Simulation summary

Calculations on Al_Cu (site 1 of 5) in magnesium copper sulfide (MgCu5S6) (space group Cm, #8) (6.67% Al substitution) with DFT-PBE yield a lattice parameter a of 14.07 Å, a unit cell dimension b of 3.740 Å, a unit cell dimension c of 8.952 Å, an average bond length at the dopant site (4 nearest neighbors) of 2.294 Å and a relative change in mean atomic volume of 0.866 %. With DFT-PBEsol, we obtain for Hg_Al (site 1 of 2) in scandium gallium aluminum nitride (Sc3GaAl2N6) (space group P1, #1) (1/4 substitution) a lattice parameter a of 3.463 Å, a unit cell dimension b of 4.690 Å, a unit cell dimension c of 9.334 Å, an average bond length at the dopant site (4 nearest neighbors) of 2.238 Å and a relative change in mean atomic volume of 1.946 %. With DFT-PBE, we obtain for Mn_Fe in V6FeNi intermetallic (space group Pm-3, #200) (1/4 substitution) a lattice parameter a of 4.660 Å, an average bond length at the dopant site (12 nearest neighbors) of 2.599 Å and a relative change in mean atomic volume of 0.178 %. Calculations on a (001) film of TiC (about 9 Å thick) with DFT-PBE yield a lattice parameter a of 3.063 Å, a mean nearest-neighbour (NN) spacing of 2.123 Å and a vertical height h between the lowest and highest atoms of 6.571 Å. With DFT-PBEsol, we obtain for Ga substituting for Ge (site 3 of 3) in Ge3Si3N8 (space group Pm) (1 in 6) a lattice parameter a of 7.838 Å, a unit cell dimension b of 2.994 Å, a unit cell dimension c of 7.871 Å, an average bond length at the dopant site (4 nearest neighbors) of 1.876 Å and a relative change in mean atomic volume of 0.838 %. With DFT-PBEsol, we obtain for Ta2W3Mo2 intermetallic (space group Fmm2, #42) a lattice parameter a of 3.169 Å, a unit cell dimension b of 4.512 Å and a unit cell dimension c of 31.37 Å. Calculations on As substituting for Si in ε-FeSi (space group P213) (1 in 16) with DFT-r2SCAN (remark: doubtful: the cells may be in different spin or electronic states, so their differences needn't come from the stated change) yield a lattice parameter a of 4.451 Å, an average bond length at the dopant site (13 nearest neighbors) of 2.601 Å and a relative change in mean atomic volume of 3.182 %. With DFT-PBEsol, we obtain for P_S in nickel lead sulfide (Ni3Pb2S2) (space group R-3m, #166) (12.5% P substitution) a lattice parameter a of 5.522 Å, a unit cell dimension c of 13.57 Å, an average bond length at the dopant site (3 nearest neighbors) of 2.180 Å and a relative change in mean atomic volume of -0.917 %. Calculations on ordered W0.25Mo0.75Te2 (space group Imm2, #44) with r²SCAN+rVV10 yield a lattice parameter a of 3.547 Å, a unit cell dimension b of 28.41 Å and a unit cell dimension c of 6.143 Å. With DFT-PBEsol, we obtain for ordered Hf0.2Ti0.8N (space group I4/m, #87) a lattice parameter a of 6.760 Å and a unit cell dimension c of 4.281 Å. Calculations on Mg_In in indium silver oxide (InAg3O2) (space group R-3m, #166) (1/4 substitution) with DFT-PBE yield a lattice parameter a of 6.599 Å, a unit cell dimension c of 9.351 Å, an average bond length at the dopant site (2 nearest neighbors) of 1.891 Å and a relative change in mean atomic volume of -2.350 %. Calculations on indium gallium aluminum nitride (InGaAl4N6) (space group Cm, #8) with DFT-PBEsol yield a lattice parameter a of 11.74 Å, a unit cell dimension b of 3.183 Å and a unit cell dimension c of 7.567 Å. With DFT-r2SCAN, we obtain for SnCdSe2 (space group P4/mmm) a lattice parameter a of 4.140 Å and a unit cell dimension c of 5.839 Å. With DFT (LDA), we obtain for CuS (space group Cmcm) a lattice parameter a of 3.658 Å, a unit cell dimension b of 6.512 Å, a unit cell dimension c of 15.88 Å, a crystallographic density Dx of 5.036 g/cc, a mean nearest-neighbour (NN) spacing of 2.155 Å and a smallest interatomic separation of 2.094 Å. When it is measured, a = 3.763, b = 6.568, c = 16.225 Å (8 K, diffraction, on the paper's own axes). When CuS (hexagonal, P63/mmc) is measured, the density is 4.76 g/cm³ (298 K). With DFT-PBEsol, we obtain for Ga_Si (site 2 of 5) in ordered Ge0.375Si0.625 (space group R3m, #160) (1/20 substitution) a lattice parameter a of 3.901 Å, a unit cell dimension c of 38.35 Å, an average bond length at the dopant site (4 nearest neighbors) of 2.388 Å and a relative change in mean atomic volume of 0.415 %. With DFT-PBEsol, we obtain for Pt4GeSi3 (space group Pmn21) a lattice parameter a of 7.265 Å, a unit cell dimension b of 5.955 Å and a unit cell dimension c of 5.630 Å. With DFT (LDA), we obtain for Nb_Hf (site 1 of 3) in hafnium molybdenum nitride (Hf3MoN4) (space group Pmn21, #31) (16.7% Nb substitution) a lattice parameter a of 5.690 Å, a unit cell dimension b of 5.940 Å, a unit cell dimension c of 5.121 Å, an average bond length at the dopant site (6 nearest neighbors) of 2.197 Å and a relative change in mean atomic volume of -1.223 %. With DFT-PBEsol, we obtain for Si_Al in strontium aluminum tantalate (space group C2/m, #12) (1/4 substitution) a lattice parameter a of 9.493 Å, a unit cell dimension b of 5.475 Å, a unit cell dimension c of 5.475 Å, an average bond length at the dopant site (6 nearest neighbors) of 1.819 Å and a relative change in mean atomic volume of -1.173 %. With DFT-PBEsol, we obtain for calcium subnitride (space group R-3m, #166) a lattice parameter a of 3.562 Å, a unit cell dimension c of 19.03 Å, a crystallographic density Dx of 2.243 g/cc, a mean nearest-neighbour (NN) spacing of 2.405 Å and a smallest interatomic separation of 2.405 Å. In the lab, it shows a = 3.624, c = 19.1 Å (powder diffraction). Calculations on P_C in zinc-blende germanium carbide (1/16 substitution) with DFT-PBE yield a lattice parameter a of 4.659 Å, an average bond length at the dopant site (4 nearest neighbors) of 2.287 Å and a relative change in mean atomic volume of 3.550 %. With DFT-r2SCAN, we obtain for zinc-blende aluminum monophosphide (space group F-43m, #216) a lattice parameter a of 5.472 Å, a crystallographic density Dx of 2.349 g/cc, a mean nearest-neighbour (NN) spacing of 2.370 Å and an average distance from Al to its 4 nearest neighbors of 2.370 Å. As measured, it has a = 5.42 Å (zinc blende) and a density of 2.4 g/cm³ (cubic, 300 K). Calculations on Ga5Al3As8 (space group P3m1) with DFT-PBE yield a lattice parameter a of 4.060 Å and a unit cell dimension c of 26.71 Å. With DFT (LDA), we obtain for NaCl-type cadmium monosulfide a lattice parameter a of 5.333 Å, a crystallographic density Dx of 6.325 g/cc, a mean nearest-neighbour (NN) spacing of 2.667 Å and a smallest interatomic separation of 2.667 Å. Experiment gives it a = 5.464 Å (powder). Experiment gives CdS (hexagonal, P63mc) a density of 4.826 g/cm³ (single crystal, 298 K). Calculations on ordered Cd0.25Zn0.75O (space group P3m1, #156) with DFT (LDA) yield a lattice parameter a of 3.254 Å and a unit cell dimension c of 10.80 Å. Calculations on titanium niobium oxide (TiNbO4) (space group I-4m2, #119) with DFT-PBEsol yield a lattice parameter a of 3.904 Å, a unit cell dimension c of 9.554 Å, a crystallographic density Dx of 4.669 g/cc, a mean nearest-neighbour (NN) spacing of 1.988 Å and a smallest interatomic separation of 1.988 Å. With DFT-r2SCAN, we obtain for LaSi2NbO8 (space group I-4m2) a lattice parameter a of 6.889 Å, a unit cell dimension c of 5.997 Å, a crystallographic density Dx of 4.854 g/cc, a mean nearest-neighbour (NN) spacing of 1.740 Å and an average distance from Si to its 4 nearest neighbors of 1.640 Å. With DFT-PBE, we obtain for PbGeCSi (space group R3m, #160) a lattice parameter a of 3.870 Å, a unit cell dimension c of 18.96 Å, a crystallographic density Dx of 6.481 g/cc, a mean nearest-neighbour (NN) spacing of 2.134 Å and a smallest interatomic separation of 1.881 Å. With DFT-r2SCAN, we obtain for vanadium molybdenum oxide (V2MoO8) (space group P2, #3) a lattice parameter a of 3.655 Å, a unit cell dimension b of 4.073 Å, a unit cell dimension c of 9.778 Å, a crystallographic density Dx of 3.783 g/cc, a mean nearest-neighbour (NN) spacing of 1.729 Å and an average distance from Mo to its 5 nearest neighbors of 1.848 Å. Calculations on Zr_Ta in titanium tantalum niobium carbide (TiTaNbC3) (space group I4mm, #107) (1/5 substitution) with DFT (LDA) yield a lattice parameter a of 3.111 Å, a unit cell dimension c of 13.16 Å, an average bond length at the dopant site (6 nearest neighbors) of 2.245 Å and a relative change in mean atomic volume of 1.018 %. Calculations on molybdenum chromium nitride (Mo3CrN4) (space group P-6m2, #187) with DFT-PBE (remark: doubtful) yield a lattice parameter a of 2.818 Å and a unit cell dimension c of 11.18 Å. With rev-vdW-DF2, we obtain for tin platinum selenide (Sn3PtSe8) (space group C2/m, #12) a lattice parameter a of 11.84 Å, a unit cell dimension b of 7.682 Å, a unit cell dimension c of 8.857 Å, a crystallographic density Dx of 6.497 g/cc, a mean nearest-neighbour (NN) spacing of 2.625 Å and a lattice parameter β (conventional cell) of 131.3 deg. Calculations on Sb_S (site 2 of 3) in Mg7S6Se (space group Imm2, #44) (16.7% Sb substitution) with DFT-r2SCAN yield a lattice parameter a of 3.902 Å, a unit cell dimension b of 29.29 Å, a unit cell dimension c of 5.947 Å, an average bond length at the dopant site (4 nearest neighbors) of 2.862 Å and a relative change in mean atomic volume of 5.258 %.